Calculated properties

According to DFT-PBEsol, In3Ga3SbAs5 in Pmm2 has a cell volume per atom of 26 A^3/atom.
According to LAK, Ba2ZrTiN4 in P4mm (+1.2% biaxial strain in the (001) plane) has a cell volume per atom of 18 A^3/atom.
At the PET-OMat-S (machine-learned potential) level, LuNi₂Si₂ in I4/mmm shows a cell volume per atom of 14 A^3/atom.
According to DFT (LDA), AgAlTe2 in I-42d has a cell volume per atom of 29 A^3/atom. Experiment gives it a volume of 29.31 Å³/atom (diffraction).
At the PET-MAD-S 1.6 (machine-learned potential) level, ZnCd₂HgSe₄ in Cm shows a cell volume per atom of 27 A^3/atom.
At the r2SCAN+SOC level, GaAl₄PSb₄ in R3m shows a cell volume per atom of 27 A^3/atom.
At the DFT (r2SCAN) level, ZrPd₃Au₂ in Cmmm (-1% biaxial strain in the (001) plane) shows a cell volume per atom of 16 A^3/atom.
According to DFT-PBEsol, Ti₆C in Cmmm has a cell volume per atom of 15 A^3/atom.
At the PET-OMAD-S (machine-learned potential) level, CaGaN in P42/mmc shows a cell volume per atom of 16 A^3/atom. As measured, CaGaN (P4/nmm) has a volume of 16.05 Å³/atom (diffraction).
At the BLYP level, Ti₃Ir₂PdAl₃ in P6̄2m shows a cell volume per atom of 16 A^3/atom.
According to CHGNet 0.3.0 (machine-learned potential), SnCSi in Imm2 has a cell volume per atom of 17 A^3/atom.
At the BEEF-vdW level, FePd7 in Fm-3m shows a cell volume per atom of 15 A^3/atom.
At the PET-OMat-S (machine-learned potential) level, SiSn in I2₁3 shows a cell volume per atom of 24 A^3/atom.
According to r2SCAN+D3(BJ), Na₂AsPS₄ in P1 has a cell volume per atom of 22 A^3/atom.
According to MACE-MPA-0+D3(BJ) (machine-learned potential), wurtzite cadmium(II) selenide in P6₃mc (+1% uniaxial strain along [1-100]) has a cell volume per atom of 29 A^3/atom. As measured, unstrained CdSe (P63mc) has a volume of 28.05 Å³/atom (diffraction).
At the r2SCAN+rVV10 level, Rh₂NiGe in P4/mmm shows a cell volume per atom of 13 A^3/atom.